Calculated properties

compound & space group & system & method & remark & result & observed \\
\hline
rhombohedral lithium metaniobate & R3c & - & HSE06 hybrid DFT & - & volume 10.5 Å³/atom & volume 10.62 Å³/atom (293 K, diffraction) \\
calcium metaniobate (CaNb2O6) & Pbcn & - & B3LYP & - & computed least direct gap 5.70 eV & - \\
iron(III) selenite (Fe2(SeO3)3) & P63/m & - & DFT (PBE) & - & spin moment of Fe 3.65 μB & - \\
osmium diselenide (OsSe2) & Pa-3 & - & r2SCAN meta-GGA & - & lattice constant a 5.974 Å & a = 5.945 Å (pyrite type) \\
caesium tin iodide (CsSnI3) & Pnma & based on the r²SCAN-rVV10 crystal structure & B3LYP & it relaxed far from the starting structure & computed least direct gap 1.59 eV & - \\
rhenium tetraboride (ReB4) & P63/mmc & - & revPBE & - & bulk modulus 302 GPa & - \\
Ba4NaO12Sb3 & Im-3m & - & DFT-LDA & of the electrons alone, at long wavelengths & refractive index 2.09; birefringence 0.000 & - \\
C16 NiZr2 & I4/mcm & - & vdW-DF3-opt2 & - & volume 18.0 Å³/atom & volume 18.47 Å³/atom (diffraction) \\